## ZrSSe (P3m1)
PBE+D3(BJ) results
formation energy from the elements: -1.52 eV atom⁻¹

## lanthanum yttrium antimonide (LaYSb2) (P4/mmm)
PET-MAD-S 1.6 (machine-learned potential) results
K_0: 56 GPa

## titanium zirconium sulfide (TiZr2S6), nanosheet, in-plane uniaxial ε = -1.2%, ⊥ shortest lattice translation
HSE03 results
IP: 6.48 eV

## cubic Cu2Te, under 6 GPa
PET-OMat-S (machine-learned potential) results
remark: without LO-TO splitting
highest optical phonon frequency at Γ: 143 1/cm

## tungsten molybdenum selenide (W2MoSe9) (Cmmm)
PET-OMAD-S (machine-learned potential) results
remark: without LO-TO splitting
highest optical phonon frequency at Γ: 262 1/cm

## aluminum indium nitride (Al3InN4) (Cmmm)
DFT-LDA results
ρ: 5.703 g/cm^3
⟨d_NN⟩: 2.048 Å
lattice parameter a: 5.933 Å
unit-cell edge length b: 8.372 Å
c-axis length: 2.952 Å
average distance from the Al site to its 6 nearest neighbors: 2.064 Å

## MoY2N2O2 (P-6m2), under 2.5 GPa
PBE+U results
remark: doubtful
spin polarization around the Fermi energy: -33.79 %

## ScTa3Fe8 (P3m1), no spin
GGA-PBE results
lattice parameter a: 4.760 Å
c-axis length: 7.836 Å
ρ: 11.17 g/cm^3
⟨d_NN⟩: 2.487 Å

## AlInPAs (R3m)
MACE-MPA-0 (machine-learned potential) results
remark: without LO-TO splitting
highest optical phonon frequency at Γ: 407 1/cm

## MgSnSb2 (R3m)
DFT-LDA results
mean Fermi velocity ⟨v_F⟩: 3.817 10⁵ m/s

## zirconium titanium oxide (ZrTi3O8) (C222), uniaxially strained by +1% along [010]
r²SCAN+rVV10 results
calculated E_g: 2.69 eV

## copper cadmium selenide (CuCdSe2) (R3m)
PBE+SOC results
electronic density of states near the Fermi level (within about 0.2 eV): 0.586 states/eV per atom
mean Fermi velocity ⟨v_F⟩: 3.862 10⁵ m/s

## GaIn2Se2S2 (P3m1), under 4 GPa
DFT-LDA results
V/N: 22.8 A^3/atom

## PtSr2TeO6 (I4/m), +1.5% (100) biaxial strain, out-of-plane dimension fixed
GGA-PBE results
remark: doubtful: the gap is so narrow that the bands may be crossed or inverted
calculated E_g: 0.13 eV

## wurtzite GaN (P63mc)
PBE+D3(BJ) results
V/N: 11.7 A^3/atom
experiment: volume = 11.52 Å³/atom (diffraction)

## C15 Au2Na
GGA-PBEsol results
lowest optical-branch frequency at the BZ center (negative for an imaginary mode): 59.81 1/cm

## Ga3AlPAs3 (Cm), +2.4% biaxial strain in the (010) plane
SevenNet-l3i5+D3(BJ) (machine-learned potential) results
ΔE vs. the undeformed cell: 10.16 meV/atom
mean biaxial stress (tension positive): 3.047 GPa

## K2MgCrF6 (I4/mmm), at 5 GPa
GGA-PBE results
maximum site-projected spin moment: 3.672 μB

## FeCo2CSn (P4/mmm)
GGA-PBE results
ρ: 8.848 g/cm^3
⟨d_NN⟩: 2.082 Å
lattice parameter a: 3.839 Å
c-axis length: 3.876 Å
average distance from the Co site to its 2 nearest neighbors: 1.920 Å

## cubic K2SnBr6 (Fm-3m), at 2 GPa
GGA-PBE results
remark: doubtful
direction-averaged hole mass m_h (harmonic mean): 1.038 mₑ

## CdHgSeTe (I-4m2)
Stillinger-Weber (force field) results
lowest optical-branch frequency at the BZ center (negative for an imaginary mode): 45.51 1/cm

## cadmium zinc oxide (CdZn3O4) (Amm2), biaxially strained by +3% in the (001) plane
SevenNet-l3i5+D3(BJ) (machine-learned potential) results
V/N: 13.3 A^3/atom

## NbSiC2 (P6_3mc), uniaxially strained by -1.6% along [11-20]
GGA-PBE results
lattice parameter a: 3.219 Å
c-axis length: 11.10 Å
ρ: 4.883 g/cm^3
⟨d_NN⟩: 1.958 Å
minimum first-shell coordination distance d_min of Si: 1.913 Å
maximum first-shell bond length around silicon: 1.959 Å

## La4SbP3 (Pm-3m)
PET-MAD-S 1.6 (machine-learned potential) results
K_0: 59 GPa